the reaction H2O* + I* → HI* + OH* on Al/Rh-terminated RhAl(110) / harmonic transition-state theory on rev-vdW-DF2 (remark: this method missed its lab check on barriers) / log10 k_fwd (s⁻¹ per site, unit coverages) at 200 °C: 0.0 / log10 k_fwd (s⁻¹ per site, unit coverages) at 300 °C: 2.1 / log10 k_fwd (s⁻¹ per site, unit coverages) at 400 °C: 3.6 / common logarithm of the rate constant of the back reaction in s⁻¹ per site, at 300 °C and unit coverages: 11.9
orthorhombic Y5Ge4 (space group Cmce, No. 64), relaxed using the r2SCAN functional, b the shortest axis and a the longest / PBEsol + Boltzmann transport with a constant relaxation time (remark: the same calculation in r2SCAN missed its lab check on Hall coefficients for a constant mean free path; so anisotropic that a polycrystal's value can lie far from the mean) / weak-field ordinary Hall coefficient at 295 K with the magnetic field along the a axis: 15.7 ×10⁻¹⁰ m³/C / ordinary R_H at 295 K (H ∥ b, low-field limit, negative if electron-like): 4.75 ×10⁻¹⁰ m³/C / 295 K low-field ordinary Hall coefficient (B along c, electrons negative, holes positive): 6.37 ×10⁻¹⁰ m³/C / orientation-averaged normal Hall coefficient at 295 K (low field, negative for n-type conduction): 8.94 ×10⁻¹⁰ m³/C
carbon as an impurity at the asymmetrical 22° (10 -9 -1 7)//(5 -11 6 7) boundary in h.c.p. ruthenium, minimum-energy arrangement found, solute density 6.75 atoms nm⁻² / r²SCAN + Landauer transport (remark: this method missed its lab check on pure metals' clean boundaries) / RA_doped − RA_clean: 0.093 fΩ m² / RA: 0.755 fΩ m² / average electron reflection coefficient, incident from the (10 -9 -1 7) grain: 54.0 % / average electron reflection coefficient, incident from the (5 -11 6 7) grain: 55.1 % / Landauer conductance per unit area: 0.7225 ×10¹⁵ S/m²
Cl-for-O substitution in amorphous Ga-Zn oxide with 1 Ga to every 2 Zn, O site with d(O–Ga) = 1.89 Å and d(O–Zn) = 1.96, 2.01, 2.02 Å in the defect-free cell / HSE06 (relaxed in HSE06) (remark: a learned potential made the glass; not checked against measurements; one site in one model; the ion has left its site, so it's more like an interstitial near a neutral vacancy; includes a lasting rearrangement of the glass) / (-1/+1) defect level below the bottom of the conduction band: -0.41 eV
HF adsorbed on θ-TaN(0001), with a full layer of NH in the places of the next N, coverage 1.12 per nm², intact / r²SCAN+rVV10 (remark: an idealized termination) / closest bonding distance of adsorbate H to surface Ta: 2.68 Å / shortest hydrogen bond donated by the adsorbate's F-H group, H···N distance: 2.23 Å / largest change in F-H bond length on adsorption: 0.025 Å
gas-phase reaction BiH2(nPr) → BiH + C3H8 / PBE0-D3(BJ) (remark: not checked against measurements; the products need a change of spin) / enthalpy of activation at 298 K (one step): 141.5 kJ mol⁻¹ / entropy of activation at 298 K and 1 bar (one step): 4 J/(mol K)
aqueous conversion of [Co(H3SiO4)(H2O)5]⁺ (octahedral, quartet, ligand bound by 1 O, protonated at O ×3) to [Co(H3SiO4)(H2O)4]⁺ (trigonal bipyramidal, quartet, ligand bound by 1 O, protonated at O ×3), balanced by liquid water; ligand, in any protonation state: silicate / LC-ωPBE-D3(BJ)/SMD//B3LYP-D4 with no outer waters (remark: not checked against measurements) / standard ΔG at 25 °C: 10.9 kJ mol⁻¹
Sn-doped m-HfO2 (P21/c), 25 cat% Sn, zero stress, one Hf24Sn8O64 special quasirandom structure (SQS) / DFT-LDA (remark: not checked against measurements) / average high-frequency dielectric constant ε_∞: 4.95
hydroxylated (101) surface of α-cristobalite SiO2, 4.9 OH nm⁻², all single silanols, reaction O-SiMe2(NMe2)* + H → O-SiMe2(NMeCH2)* + H2 (hydrogen abstraction by a radical; following O-H* + SiMe2(NMe2)2 → O-SiMe2(NMe2)* + HNMe2; the grafted Si is bonded to one O of the surface), surface cell area 1.63 nm² / rev-vdW-DF2//r²SCAN+rVV10 (remark: not checked against measurements) / activation barrier from the adsorbed state: -0.01 eV / saddle-point energy relative to the separated reactants: -0.07 eV / reverse barrier height with respect to the products in their adsorbed state: 0.47 eV / overall reaction barrier, maximum energy rise from any state to a subsequent state, including product desorption: 0.04 eV
model native oxide of W: a-WO3, 4.1 OH nm⁻², reaction O-H* + HfCpCl3 → O-Hf(C5H5)Cl2* + HCl (HfCpCl3 = trichloro(cyclopentadienyl)hafnium), 1.46 nm² periodic slab, gas held at 10 Pa / transition-state theory on ωB97M-V//r²SCAN+rVV10 (remark: r2SCAN+rVV10 missed its lab check on sticking probabilities; a lower path may exist; one patch of a glass that a learned potential made) / common logarithm of the net per-site reaction rate in s⁻¹ at 150 °C, competition from other reactions ignored: 3.4 / common logarithm of the net per-site reaction rate in s⁻¹ at 250 °C, competition from other reactions ignored: 2.7 / common logarithm of the net per-site reaction rate in s⁻¹ at 350 °C, competition from other reactions ignored: 1.8 / common logarithm of the net per-site reaction rate in s⁻¹ at 450 °C, competition from other reactions ignored: 1.2
gas-phase dissociative electron attachment e⁻ + Sn(NHMe)(NEtMe) → Sn(NHMe)⁻ + NEtMe / ωB97M-V//ωB97X-D3(BJ) (remark: not checked against measurements) / thermodynamic threshold energy at 0 K: 2.06 eV
ZnTe, Cd substitutional on Zn, neutral point defects, number density 1·10²⁰ cm⁻³ / r²SCAN + T-matrix and Boltzmann transport (remark: this method missed its lab check; a lower structure may have been missed; this charge state may not be the stable one) / lattice thermal conductivity κ_L at 200 K: 21.6 W/m-K / lattice thermal conductivity κ_L at 400 K: 10.8 W/m-K / lattice thermal conductivity κ_L at 600 K: 6.87 W/m-K
gaseous VOBr3⁺, doublet, cation of: tribromooxovanadium / ωB97X-D3(BJ) / lowest Hirshfeld spin population (N_α − N_β) on one Br atom: 0.04 / maximum Hirshfeld spin population on a single Br atom: 0.52
the reaction CHCHCC* → C2H2* + C2* on Mo(110) / r²SCAN+rVV10//rev-vdW-DF2 (remark: the same calculation in rev-vdW-DF2 missed its lab check) / activation energy (E_a) relative to the adsorbed reactant state: 0.23 eV
orthorhombic MoCoB (space group Pnma, No. 62), lattice parameters b < a < c / r2SCAN meta-GGA / a-axis lattice constant: 5.707 Å / lattice parameter b: 3.223 Å / c-axis lattice parameter: 6.564 Å [lab value: a = 5.767, b = 3.251, c = 6.649 Å (diffraction, on the paper's own axes)]
gaseous SiCl(NH2)3 / ωB97X-D3(BJ) / dipole moment μ: 2.49 D
amorphous In2O3, In atom (bonded to 5 O; 3.75 Å from the defect) at an O vacancy holding one H (charge -1; as H on metal; the missing O was bonded to 3 In; nearest metals In at 1.8 Å, In at 1.9 Å, In at 2.2 Å, In at 3.5 Å and In at 3.5 Å) / r2SCAN meta-GGA (remark: not checked against measurements; a learned potential made the glass; it may ionize in a larger cell; metals trap two of the electrons, and in HSE06 such forms are almost never as stable as charge +1; without the cell's charged background, about 0.2 eV higher per unit of positive charge; with the core hole its sign may differ) / initial-state In 1s core-level shift (CLS) from the mean In binding energy in the defect-free film: 0.27 eV / initial-state In 1s core-level binding energy shift relative to the same atom in the defect-free structure: -0.12 eV
β-Si3N4(0001) with 6.0 NH2 and 6.0 NH per nm², Hf atom (in Cl2Hf; bonded to 2 Cl, and to 4 N of the surface) of the adsorbed product of the step N-H* + N-HfCl3* → (N)2HfCl2* + HCl (earlier: HfCl4 binds at N-H and loses Cl as HCl), coverage 0.67 per nm² / HSE06 ΔSCF on r²SCAN+rVV10 geometries (remark: its lab check passed, but had no case like this; its calibration, in a metal, may not carry over; the product may have lower forms; less sure for a transition metal in a compound) / Hf 4f7/2 core ionization energy (relative to the vacuum level of the surface with no adsorbate, calibrated using one experimental peak): 20.07 eV
[ZrF(OH)2(H2O)4]+ in aqueous media, pentagonal bipyramid, spin multiplicity 1 / B3LYP-D4/C-PCM with no outer waters / Zr–F bond length: 1.994 Å / Zr–OH bond length: 1.999 Å / shortest zirconium–water bond length: 2.301 Å / maximum Zr–O(water) bond length: 2.374 Å
gas-phase dissociative ionization e⁻ + Si(OH)3(OEt) → Si(OH)2(OEt) + OH⁺ + 2 e⁻ / ωB97M-V//ωB97X-D3(BJ) (remark: not checked against measurements) / thermodynamic threshold energy at 0 K: 18.90 eV
an isolated pair of neutral Ga and Os atoms, lowest electronic state found, relative to the separate atoms / scalar-relativistic MP2 (remark: not checked against measurements; lacks spin-orbit coupling, which matters here) / pair interaction energy at an interatomic distance of 1 Å: 174.2 eV / pair interaction energy at an interatomic distance of 1.1 Å: 108.8 eV / pair interaction energy at an interatomic distance of 1.2 Å: 68.63 eV / pair interaction energy at an interatomic distance of 1.5 Å: 16.29 eV / pair interaction energy at an interatomic distance of 1.6 Å: 9.549 eV / pair interaction energy at an interatomic distance of 1.8 Å: 1.897 eV
polar orthorhombic (Pca21) HfO2 with Lu on 18.8% of the cation sites and compensating vacancies on 4.69% of the O sites, stress-free, one quasi-random Hf26Lu6O61 cell, lowest unconstrained path found for polarization reversal in 32 formula units / r²SCAN+rVV10 (remark: not checked against measurements; the polar phase is strongly distorted; a more distorted form of the stress-free polar phase is lower) / polarization switching barrier: 66.7 meV per formula unit
an O vacancy near the interface of amorphous HfO2 on amorphous In3GaZn2O8, 1.7 Å into the amorphous In3GaZn2O8 from interface 1, at a site bonded to 1 Ga + 2 In + 1 Zn / HSE06 hybrid DFT (remark: one site in one model; the glass itself may hold the carrier; a nearby site is lower; a lower state of another sort isn't counted; a lower structure may be missing; this method missed its lab check; includes rebonding) / ΔQ (+2/0): 16.6 amu^½ Å
amorphous oxide with a metal composition of In:Ga:Zn = 5:1:3, In atom (bonded to 5 O at 2.03 to 2.24 Å), no defects, quench #3 / r²SCAN with semicore states (remark: such values missed their lab check, which had only other elements; a learned potential made the glass) / ¹¹⁵In nuclear quadrupole coupling constant (C_Q): -168 MHz
•Ga≡N3 defect near the interface of SiO2 on polar-face Al0.25Ga0.75N, 0.6 Å into the Al0.25Ga0.75N from interface 1, the metal face, (0001), of Al0.25Ga0.75N against SiO2, total charge 0, reaction: Ga• + HCl → Ga-Cl + H / HISS (remark: one path at one site in one model; the released atom ends up bonded, not free; an end point may not be fully relaxed; may include a change elsewhere in the stack; not checked against measurements) / energy change from the isolated neutral dangling bond and gaseous HCl to the final state: -0.21 eV / reaction energy from isolated reactants to isolated products: 0.65 eV
GeH4 adsorbed on TiN(111) whose next N layer is made up entirely of O, with one H per three O, attached to O, molecular adsorption, coverage 1.08 nm⁻² / r²SCAN+rVV10 (remark: an idealized termination) / net atoms-in-molecules (Bader) charge on the adsorbate: 0.02 e / ΔΦ_ads: 0.12 eV
second intermediate in the aqueous cleavage of the Ge-O bond of GeCl2(OH)-OGeH3 (a cluster model of GeO2) by HF with H3O⁺, 3 further explicit waters, etchant at 1 mol/L, its parts already together, associative path; at this point: adduct / ωB97M-V/SMD//B3LYP-D4 / Ge(central)–O(leaving) Wiberg index: 0.46 / IAO-derived charge of the germanium center: 1.46 e / IAO charge on the leaving O: -0.79 e / Ge–F Wiberg index for the newly created bond: 0.49
W(110) at a terrace loading of 3.5 F/nm², etch step *WF + *F → WF2(g) (the W is an adatom, and takes F from the terrace), surface unit cell of 1.13 nm² / RPBE//r²SCAN+rVV10 (remark: not checked against measurements) / activation energy E_a: 0.47 eV / energy barrier of the back reaction from the adsorbed products: 0.60 eV
organosilicate glass (SiCOH) with CH2 as a quarter of its bridges (modelled as Si32C16O48H32), one HCl molecule, at one cell's bottleneck, centred 2.03 Å from the nearest atom of the undisturbed glass, closest contact H to O 1.89 Å / transition-state theory on r²SCAN+rVV10 (remark: not checked against measurements; the glass is a bond-switching model; what the saddle joins is unconfirmed; the barrier is only a lower bound for its path; uncertain by an order of magnitude or more; a real film may be far more permeable) / log10 P at 200 °C for that cell (dilute-gas permeability P in mol/(m·s·Pa)): -18.0 / log10 P at 400 °C for that cell (dilute-gas permeability P in mol/(m·s·Pa)): -17.1
Al/Ir-terminated IrAl(110) with one Al atom 4.4 Å below the surface replaced by Ti / r²SCAN+rVV10 on rescaled rev-vdW-DF2 geometries (remark: the same calculation in rev-vdW-DF2 missed its lab check on pure metals) / substitution energy of Ti for Al relative to bulk Ti and bulk Al: -0.01 eV
monoclinic HfO2 (space group P21/c, No. 14), Ca substitutional on Hf, defect charge -2, conc. 1E20 cm-3, w/o free-carrier scattering, directional avg. / PBEsol (partly with r²SCAN force constants) + T-matrix and Boltzmann transport (remark: the same calculation in r2SCAN missed its lab check on dopants that give free carriers; the defect's scattering is probably a little low; the host's anharmonic force constants fit less well than usual) / phonon thermal conductivity at room temperature with defect-induced force-constant changes but no mass difference: 11.7 W/m-K
amorphous InZnO_x (In/Zn = 1/2), O atom (neighbours Zn at 1.93 Å (which has 3 O), Zn at 2.02 Å (4 O), In at 2.17 Å (6 O), In at 2.31 Å (6 O); 2.81 Å from the defect) at an O vacancy (charge +1; the missing O was bonded to 4 Zn; nearest metals Zn at 1.9 Å, Zn at 1.9 Å, Zn at 2.0 Å, Zn at 2.4 Å and Zn at 3.4 Å) / HSE06 on r²SCAN geometries (remark: a learned potential made the glass; it may ionize in a larger cell; this form is never the stable one in HSE06) / N_s↑ − N_s↓ in the atom's PAW sphere: 0.005 electrons / p-projected spin density integrated over the atomic PAW sphere: 0.034 electrons